Simulation summary

| Crystal | Symmetry | Case | Functional | Result | experiment |
|---|---|---|---|---|---|
| α-Fe2O3 | R-3c | pressure: 2.5 GPa | PBEsol | V/N 8 Å3/atom | Fe2O3 (R-3c) at ambient pressure: volume 10.06 Å³/atom (diffraction) |
| Hf-Cr-Sn compound Hf6CrSn2 | P-62m | biaxial ε∥ = +1.2%, (10-10) plane | r2SCAN | density of states within about 0.2 eV of the Fermi energy 0.755 states/eV per atom; energy difference ΔE with respect to the unstrained lattice -0.200 meV per atom; mean biaxial stress (tension positive) 1.039 GPa | - |
| Ta-Rh-Fe-Al compound Ta3RhFe2Al3 | P-62m | at the lattice parameters of Hf3RhFe2Al3 | PBEsol | density of states within about 0.2 eV of the Fermi energy 0.569 states/eV per atom; spin polarization near the Fermi level 8.65 %; G_VRH 60.28 GPa; Hill Young's modulus EH 159.2 GPa; elastic stiffness c11 229.7 GPa; elastic stiffness c12 106.2 GPa | - |
| WSTe | P2/m | - | LDA | density of states within about 0.2 eV of the Fermi energy 0.312 states/eV per atom | - |